YFeGe [I4/mmm], (100) surface, t_film = 8.0 Å; LDA; work function: 3.85 eV
Co7Ni2Cu [P3m1]; HSE06; density of states within about 0.4 eV of the Fermi level: 0.311 states/eV per atom; spin polarisation near the Fermi level: -26.86 %; largest spin moment on one atom: 2.177 μB
Fr2Na3I5 [C2/m]; HSE06; calculated band gap: 4.40 eV
FeAuSb4 [P21/c], Pd substituting for Au, 1 in 4; HSE06; substitution energy: -0.89 eV
zinc telluride, W dopant on a Zn site (W_Zn), 1/16 substitution; MN15 (remark: doubtful); calculated widest gap near the Fermi level: 2.334 eV; vs experiment: undoped ZnTe (F-43m): band gap = 2.26 eV (298 K)
Zr3Sc5Pb8 [Cm]; MS-B86bl (remark: doubtful: it includes the strain energy of another functional's geometry); formation energy: -0.33 eV/atom
Zr9Si15Ge2C22 [P3], near pair; r²SCAN (remark: doubtful: the cells may differ in a second way, such as a distortion that only some of them made, so their differences needn't come from the stated change); interaction energy of the pair (negative for attraction): 1.198 eV
Pb4SnS3Se2 [Cm]; HSE06; calculated smallest direct gap: 0.757 eV
rhombohedral indium(II) selenide, isolated sheet, 1-layer slab; SCAN+rVV10; electron affinity: 4.33 eV; vs experiment: InSe (layered, R3m): electron affinity = 4.45 eV (few layers)
SnGe2Si3N8 [R-3m], As dopant on a N site (As_N) (next to 1 Ge and 3 Si), 1/16 substitution; GAM (remark: doubtful: it includes the strain energy of another functional's geometry); substitution energy: 3.54 eV
LiBa3Ta2O9 [P-3m1], neutral Ba monovacancy (V_Ba) (site 1 of 2), supercell size: 30 atoms, reference: pure elements; rMS-RPBEl (remark: doubtful: it includes the strain energy of another functional's geometry); formation energy: 9.15 eV
BaAu2In [R-3m], Sr dopant on a Ba site (Sr_Ba), 1/8 substitution; optB88-vdW; density of states within about 0.4 eV of the Fermi level: 0.529 states/eV per atom
GeSi5 [P63mc], neutral Si on the Ge site (Si_Ge), Ge-rich environment, 48 atoms per supercell; AM05 (remark: doubtful: it includes the strain energy of another functional's geometry); formation energy: -0.12 eV
Mg2CdZnS4 [Cm], (010) surface, t_film = 4.0 Å; r²SCAN; mean distance to the nearest neighbour: 2.321 Å; distance between the film's outermost nuclei: 2.890 Å; shortest distance between two atoms: 2.255 Å
Mg4PtSi2 [R-3m], Al dopant on a Pt site (Al_Pt), 1/4 substitution; r²SCAN+SOC; density of states within about 0.4 eV of the Fermi level: 0.276 states/eV per atom
Sb2SeTe2 [P-1], isolated sheet, 1-layer slab; r²SCAN+D4+SOC (remark: doubtful: it includes the strain energy of another functional's geometry); formation energy: -0.11 eV/atom
tellurium [Pm-3m], (110) surface, t_film = 11.1 Å; HSE12s+SOC; work function: 4.87 eV; vs experiment: Te (A8, P3121): work function = 4.76 eV (photoelectric)
Y5Au4Al [P4/mmm], (110) surface, t_film = 7.5 Å; r²SCAN; surface energy: 1.11 J/m2
As2SSe2 [R-3m]; PBEsol+D3(BJ); formation energy: -0.23 eV/atom
Pb4Sn2Se5Te [P3m1], neutral Pb monovacancy (V_Pb) (site 2 of 4), simulation box of 36 atoms; LDA; calculated gap between filled and empty levels: 0.000 eV
ScZrS [P4/nmm], (100) surface, t_film = 5.4 Å; SG4; work function: 3.29 eV
Eu2PBr [R-3m], (10-10) surface, t_film = 4.9 Å; HSEsol; largest spin moment on one atom: 6.943 μB
HfNbSn2S8 [P3m1], Bi dopant on a Sn site (Bi_Sn) (site 2 of 2), 1/6 substitution; LDA (remark: doubtful: it includes the strain energy of another functional's geometry); substitution energy: 1.42 eV
Sr2ScSbO6, (010) film, about 11 Å thick; r²SCAN; ionization energy: 6.31 eV